## GaAl3O6 [R3], neutral O vacancy (site 2 of 2), 40-atom cell, from the pure elements
SevenNet-l3i5 (machine-learned potential) results
defect formation enthalpy ΔH_f: 7.0 eV

## ZrTiGe2O8 [Immm], neutral Ti antisite on the Zr site, relative to the pure elements, supercell of 48 atoms
GGA-PBEsol results
defect formation enthalpy ΔH_f: 0.6 eV

## Co2AgCu4 [C2/m]
r2SCAN meta-GGA results
average DOS within approximately ±0.2 eV of the Fermi level: 0.539 states/eV per atom
spin polarization around the Fermi energy: -52.48 %
largest atomic spin magnetic moment: 1.963 Bohr magnetons

## chromium monosilicide [P2_13], neutral H interstitial, calculated in a cell of 32 atoms
GGA-PBEsol results
average DOS within approximately ±0.4 eV of the Fermi level: 0.956 states/eV per atom
spin polarization around the Fermi energy: 2.94 %
largest atomic spin magnetic moment: 0.130 Bohr magnetons

## PdNiSi2 [Pmn21]
GGA-PBE results
E_f: -0.5 eV atom⁻¹

## Ti4CrFe2Ni [R3m]
PET-OMat-S (machine-learned potential) results
polycrystalline shear modulus in the Voigt-Reuss-Hill approximation: 66.64 GPa
Young's modulus (Voigt–Reuss–Hill average): 176.5 GPa
single-crystal elastic constant C11: 249.7 GPa
single-crystal elastic constant C12: 121.4 GPa
single-crystal elastic constant C13: 130.6 GPa
single-crystal elastic constant C33: 243.6 GPa

## Y2Sc2Si3(11-20) slab [P-6m2], 4.7 Å slab
GGA-PBE results
electron affinity (EA): 2.8 eV

## hcp strontium(10-10) slab [P6_3/mmc], 3.6 Å slab
GGA-PBEsol results
avg. NN distance r_NN: 4.148 Å
film thickness t from the outermost nuclear positions: 0.931 Å
shortest interatomic distance: 4.148 Å

## HZO(1 1 0) slab [I4_1/a], 5.4 Å slab
GGA-PBE results
valence band maximum below the vacuum level: 5.5 eV

## Cd2SeTe [Pmn2_1]
r2SCAN meta-GGA results
cell volume per atom: 32 Å^3/atom

## 211 MAX phase Zr2AlC, S dopant on a C site, substitution level 1/8
r2SCAN meta-GGA results
average DOS within approximately ±0.4 eV of the Fermi level: 0.370 states/eV per atom

## Li2CrO3(0 0 1) slab [C2/c], 7.0 Å slab
GGA-PBE results
avg. NN distance r_NN: 1.814 Å
film thickness t from the outermost nuclear positions: 6.408 Å
shortest interatomic distance: 1.696 Å

## MgSiTe3 [R3m], sheet, 1 layer
r2SCAN meta-GGA results
remark: doubtful
WF: 5.8 eV

## ScInN2 [Pmmn]
GGA-PBEsol results
static dielectric constant κ: 42

## wurtzite cadmium telluride, neutral O interstitial, calculated in a cell of 36 atoms
HSE06 hybrid DFT results
calculated largest eigenvalue gap in the neighborhood of the Fermi level: 1.694 eV
calculated HOMO-LUMO energy gap ΔE_HL: 1.694 eV
measured: CdTe (P63mc): band gap = 1.47 eV (film, UV-Vis absorption)

## FeNi3B4 [Pm]
GGA-PBEsol results
E_f: -0.4 eV atom⁻¹